Simulation summary

[vdW-DF-cx] lead(II) fluoride in Fm3̄m: volume = 17 Å³ per atom; vs measured: volume = 17.46 Å³/atom (diffraction)
[rVV10] GdRh2 in Fd-3m: volume = 19 Å³ per atom
[AM05] CsAg5Te3 in P42/mnm: volume = 27 Å³ per atom; vs measured: volume = 27.51 Å³/atom (diffraction)
[LAK] barium hexaferrite in P6₃/mmc: volume = 11 Å³ per atom; vs measured: volume = 10.55 Å³/atom (diffraction)
[AM05] Ba₆Ge₂₅ in P4₁32: volume = 25 Å³ per atom
[vdW-DF3-opt2] alpha-niobium dioxide in I4₁/a: volume = 12 Å³ per atom; vs measured: volume = 11.72 Å³/atom (diffraction)
[r2SCAN+D3] Zr2SnC MAX phase in P63/mmc: volume = 18 Å³ per atom
[PBE] Zn3In2S6 in P3m1: volume = 22 Å³ per atom; vs measured: volume = 22.29 Å³/atom (diffraction)
[PBEsol, at 300 K with vibrations, on the crystal relaxed again in that] rocksalt yttrium antimonide in Fm3̄m: volume = 29 Å³ per atom; vs measured: volume = 29.28 Å³/atom (diffraction)
[AFQMC] monticellite (CaMgSiO4) in Pnma, on the r2SCAN structure (remark: in a supercell of 28 atoms, carried to the infinite crystal by the RPA): volume = 12 Å³ per atom; vs measured: volume = 12.20 Å³/atom (diffraction)
[MACE-MPA-0 (a learned potential that was trained on PBE), at its own relaxed structure and not DFT's] Cr₅Ge₃ in I4/mcm: volume = 13 Å³ per atom
[RPBE] OsGe2 in C2/m: volume = 16 Å³ per atom
[r2SCAN] chromium(II) sulfide in C2/c: volume = 17 Å³ per atom; vs measured: CrS (P63/mmc): volume = 14.81 Å³/atom (diffraction)
[OFR2] chalcopyrite zinc germanium arsenide in I4̄2d: volume = 22 Å³ per atom; vs measured: volume = 22.40 Å³/atom (diffraction)
[PBE0] Na2ZnGe2Se6 in I4/mcm: volume = 27 Å³ per atom; vs measured: volume = 25.62 Å³/atom (293 K, diffraction)
[r2SCANh] α-BaZn2As2 in Pnma: volume = 23 Å³ per atom; vs measured: volume = 23.19 Å³/atom (diffraction)
[PBE0] OsO4 in C2/c: volume = 20 Å³ per atom; vs measured: OsO4 (C2): volume = 16.43 Å³/atom (diffraction)
[r2SCAN] LaCu2 in P6/mmm: volume = 21 Å³ per atom; vs measured: volume = 20.76 Å³/atom (diffraction)
[LDA] HfAg in P4/nmm: volume = 18 Å³ per atom
[PBE] Na3MoO4Cl in P4/nmm: volume = 17 Å³ per atom; vs measured: volume = 16.66 Å³/atom (296 K, diffraction)
[r2SCANh] CsGeB₃O₇ in Pna2₁: volume = 14 Å³ per atom; vs measured: volume = 13.69 Å³/atom (293 K, diffraction)
[PBE] Ba₅B₃O₉F in Pnma: volume = 17 Å³ per atom; vs measured: volume = 16.12 Å³/atom (293 K, diffraction)
[HSE06] cubic BaTiO3 in Pm-3m: volume = 13 Å³ per atom; vs measured: volume = 12.86 Å³/atom (diffraction)
[r2SCAN+D4] copper indium telluride in I4̄2d: volume = 30 Å³ per atom; vs measured: volume = 29.33 Å³/atom (diffraction)
[BLYP] cubic STO in Pm3̄m: volume = 13 Å³ per atom; vs measured: volume = 11.91 Å³/atom (diffraction)
[revPBE+D3] marcasite-type chromium diantimonide (remark: D3 may have made this false): volume = 22 Å³ per atom; vs measured: volume = 22.59 Å³/atom (diffraction)
[PBE0] NiSO4 in Cmcm: volume = 11 Å³ per atom; vs measured: volume = 10.68 Å³/atom (diffraction)
[PBE+D3] silver pyrovanadate in Pbca (remark: it relaxed far from the starting structure): volume = 14 Å³ per atom
[PBE] CrOCl in Pmmn: volume = 18 Å³ per atom
[revPBE] Co₃Nb in P6₃mc: volume = 13 Å³ per atom
[PBE0] C54-titanium disilicide: volume = 14 Å³ per atom; vs measured: volume = 14.14 Å³/atom (diffraction)
[vdW-DF-cx] barium magnesium fluoride in Cmc2₁: volume = 15 Å³ per atom; vs measured: volume = 14.44 Å³/atom (100 K, diffraction)